TiAgAl in P3m1, no. 156
functional: PBE
crystallographic density Dx: 5.971 g/cm^3
average nearest-neighbor distance: 2.838 angstrom
a: 2.884 angstrom
cell length c: 7.053 angstrom
Ag-site bond length averaged over the 12 nearest neighbours: 2.897 angstrom

SrMgHfZrO6 in Pmm2
functional: PBEsol
crystallographic density Dx: 5.664 g/cm^3
average nearest-neighbor distance: 2.083 angstrom
a: 5.781 angstrom
b-axis length: 5.786 angstrom
cell length c: 4.186 angstrom
Zr-site bond length averaged over the 5 nearest neighbours: 2.053 angstrom

PdFeCo in I4mm, no. 107
functional: PBE
crystallographic density Dx: 9.424 g/cm^3
average nearest-neighbor distance: 2.479 angstrom

TaAl in P-6m2, no. 187
functional: PBEsol
crystallographic density Dx: 10.23 g/cm^3
average nearest-neighbor distance: 2.848 angstrom
a: 2.910 angstrom
cell length c: 4.600 angstrom
Ta-site bond length averaged over the 12 nearest neighbours: 2.879 angstrom

V4GeSi7 in C2, no. 5
functional: PBEsol
crystallographic density Dx: 5.163 g/cm^3
average nearest-neighbor distance: 2.456 angstrom
a: 4.539 angstrom
b-axis length: 7.987 angstrom
cell length c: 8.393 angstrom
β angle of the conventional unit cell: 90.05 deg

HfZr3O8 in Pmmm, no. 47
functional: r2SCAN
crystallographic density Dx: 6.291 g/cm^3
average nearest-neighbor distance: 2.094 angstrom
a: 3.246 angstrom
b-axis length: 6.864 angstrom
cell length c: 6.873 angstrom
Zr-site bond length averaged over the 6 nearest neighbours: 2.104 angstrom

calcite-type ScBO3 in R-3c
functional: PBE
crystallographic density Dx: 3.364 g/cm^3
average nearest-neighbor distance: 1.538 angstrom
a: 4.792 angstrom
cell length c: 15.46 angstrom
Sc-site bond length averaged over the 6 nearest neighbours: 2.143 angstrom
experiment: density 3.47 g/cm³ (calcite, X-ray), a = 4.759, c = 15.321 Å

AuGa2AlP4 in Pm, no. 6
functional: PBE
crystallographic density Dx: 4.803 g/cm^3
average nearest-neighbor distance: 2.376 angstrom
a: 6.536 angstrom
b-axis length: 3.852 angstrom
cell length c: 6.690 angstrom
β angle of the conventional unit cell: 90.25 deg

KLaTi2O6 in Amm2
functional: PBEsol
crystallographic density Dx: 5.207 g/cm^3
average nearest-neighbor distance: 2.076 angstrom
a: 7.803 angstrom
b-axis length: 5.497 angstrom
cell length c: 5.498 angstrom
La-site bond length averaged over the 5 nearest neighbours: 2.625 angstrom

Ga2SeS in P-6m2
functional: PBE+D3(BJ)
crystallographic density Dx: 4.551 g/cm^3
average nearest-neighbor distance: 2.406 angstrom
a: 3.681 angstrom
cell length c: 15.57 angstrom
Ga-site bond length averaged over the 4 nearest neighbours: 2.418 angstrom

Sn3CGe2 in P3m1, no. 156
functional: PBE
crystallographic density Dx: 5.620 g/cm^3
average nearest-neighbor distance: 2.452 angstrom
a: 4.129 angstrom
cell length c: 10.28 angstrom
mean radius of the first coordination shell around the tin site: 2.527 angstrom

Co2Ag3Ru in P2/m
functional: PBEsol
crystallographic density Dx: 10.60 g/cm^3
average nearest-neighbor distance: 2.594 angstrom
a: 4.800 angstrom
b-axis length: 2.679 angstrom
cell length c: 6.619 angstrom
β angle of the conventional unit cell: 93.47 deg

CSi5 in P3m1
functional: PBE
crystallographic density Dx: 2.485 g/cm^3
average nearest-neighbor distance: 2.139 angstrom
a: 3.611 angstrom
cell length c: 9.020 angstrom
C-site bond length averaged over the 4 nearest neighbours: 2.098 angstrom

KSbO2 in C2/c, no. 15
functional: PBEsol
crystallographic density Dx: 4.313 g/cm^3
average nearest-neighbor distance: 2.155 angstrom
a: 7.834 angstrom
b-axis length: 8.245 angstrom
cell length c: 5.608 angstrom
β angle of the conventional unit cell: 124.9 deg

BaTiO3 in P63/mmc, no. 194
functional: PBEsol
crystallographic density Dx: 5.393 g/cm^3
average nearest-neighbor distance: 2.144 angstrom
a: 5.740 angstrom
cell length c: 5.033 angstrom
Ti-site bond length averaged over the 6 nearest neighbours: 1.962 angstrom
experiment: BaTiO3 (perovskite, P4mm): density 6 g/cm³ (approximate)

Ti3AlN in Pm-3m, no. 221, uniaxial strain ε = +2% along [110]
functional: PBEsol
crystallographic density Dx: 4.476 g/cm^3
average nearest-neighbor distance: 2.206 angstrom
distance from aluminum to the closest atom in its first coordination shell: 2.870 angstrom
maximum distance from Al to its first-shell neighbors: 2.947 angstrom
mean strain normal to the load axis: -0.788 %

W2TiVSe8 in Cmm2, no. 35
functional: r2SCAN
crystallographic density Dx: 6.978 g/cm^3
average nearest-neighbor distance: 2.450 angstrom
a: 8.671 angstrom
b-axis length: 8.720 angstrom
cell length c: 6.913 angstrom
Se-site bond length averaged over the 3 nearest neighbours: 2.515 angstrom

Sc3Y2Al3N8 in Cm
functional: r2SCAN
crystallographic density Dx: 4.578 g/cm^3
average nearest-neighbor distance: 2.066 angstrom
a: 9.935 angstrom
b-axis length: 4.529 angstrom
cell length c: 9.354 angstrom
β angle of the conventional unit cell: 119.4 deg

hcp Tl, P = 1.5 GPa
functional: PBE
crystallographic density Dx: 11.45 g/cm^3
relative volume change: -4.717 %
experiment: Tl (hcp, P63/mmc) at ambient pressure: density 11.85 g/cm³ (298 K)

rutile WO2 in P42/mnm, no. 136
functional: r2SCAN
crystallographic density Dx: 10.76 g/cm^3
average nearest-neighbor distance: 1.968 angstrom
a: 4.980 angstrom
cell length c: 2.686 angstrom
W-site bond length averaged over the 6 nearest neighbours: 2.025 angstrom
experiment: WO2 (P21/c): density 10.8 g/cm³

CsGaSeTe in Fmmm, no. 69
functional: PBE
crystallographic density Dx: 4.724 g/cm^3
average nearest-neighbor distance: 2.802 angstrom
a: 7.075 angstrom
b-axis length: 12.32 angstrom
cell length c: 13.21 angstrom
Ga-site bond length averaged over the 4 nearest neighbours: 2.594 angstrom

full-Heusler Co2FeAl
functional: PBEsol
crystallographic density Dx: 7.496 g/cm^3
average nearest-neighbor distance: 2.435 angstrom
a: 5.623 angstrom
shortest interatomic distance involving Co: 2.435 angstrom
experiment: a = 5.73 Å (bulk)

NbAs in P63/mmc, no. 194
functional: PBE
crystallographic density Dx: 7.887 g/cm^3
average nearest-neighbor distance: 2.639 angstrom
a: 3.403 angstrom
cell length c: 7.047 angstrom
shortest interatomic distance involving Nb: 2.639 angstrom
experiment: NbAs (tetragonal, I41md): density 7.93 g/cm³

GaAlBN3 in C2221, no. 20
functional: PBE
crystallographic density Dx: 4.507 g/cm^3
average nearest-neighbor distance: 1.716 angstrom
a: 4.293 angstrom
b-axis length: 12.30 angstrom
cell length c: 4.173 angstrom
mean radius of the first coordination shell around the nitrogen site: 1.625 angstrom

Cu3Ga3Sn2 in P4mm, no. 99
functional: r2SCAN
crystallographic density Dx: 7.614 g/cm^3
average nearest-neighbor distance: 2.701 angstrom
a: 3.067 angstrom
cell length c: 14.77 angstrom
mean radius of the first coordination shell around the gallium site: 2.848 angstrom

Sn2GeC in P-4m2, no. 115
functional: PBEsol
crystallographic density Dx: 6.180 g/cm^3
average nearest-neighbor distance: 2.350 angstrom
a: 3.909 angstrom
cell length c: 5.664 angstrom
C-site bond length averaged over the 4 nearest neighbours: 2.279 angstrom

Sn3As4 in P63/m
functional: PBE
crystallographic density Dx: 4.621 g/cm^3
average nearest-neighbor distance: 2.675 angstrom
a: 11.21 angstrom
cell length c: 4.330 angstrom
As-site bond length averaged over the 3 nearest neighbours: 2.689 angstrom

ScTiN2 in P4/mmm, no. 123
functional: PBE
crystallographic density Dx: 4.786 g/cm^3
average nearest-neighbor distance: 2.135 angstrom
a: 3.096 angstrom
cell length c: 13.12 angstrom
Sc-site bond length averaged over the 6 nearest neighbours: 2.213 angstrom

C49 HfSi2
functional: PBE
crystallographic density Dx: 7.926 g/cm^3
average nearest-neighbor distance: 2.571 angstrom
a: 3.686 angstrom
b-axis length: 14.60 angstrom
cell length c: 3.656 angstrom
Hf-site bond length averaged over the 10 nearest neighbours: 2.793 angstrom
experiment: density 8030 kg/m³ (C49), a = 3.677, b = 14.55, c = 3.649 Å (X-ray diffraction, on the paper's own axes)

AuAlOSe in Pmm2
functional: PBE+D3(BJ)
crystallographic density Dx: 7.702 g/cm^3
average nearest-neighbor distance: 2.237 angstrom
a: 2.773 angstrom
b-axis length: 3.145 angstrom
cell length c: 7.883 angstrom
Au-site bond length averaged over the 4 nearest neighbours: 2.765 angstrom

Ge3ZrO8 in Amm2, no. 38
functional: PBE
crystallographic density Dx: 5.321 g/cm^3
average nearest-neighbor distance: 1.876 angstrom
a: 3.723 angstrom
b-axis length: 6.111 angstrom
Ge-site bond length averaged over the 4 nearest neighbours: 1.891 angstrom

MgCdB2C2 in Pmm2, no. 25
functional: PBEsol
crystallographic density Dx: 4.488 g/cm^3
average nearest-neighbor distance: 1.890 angstrom
a: 2.618 angstrom
b-axis length: 5.172 angstrom
cell length c: 4.984 angstrom
Cd-site bond length averaged over the 12 nearest neighbours: 2.802 angstrom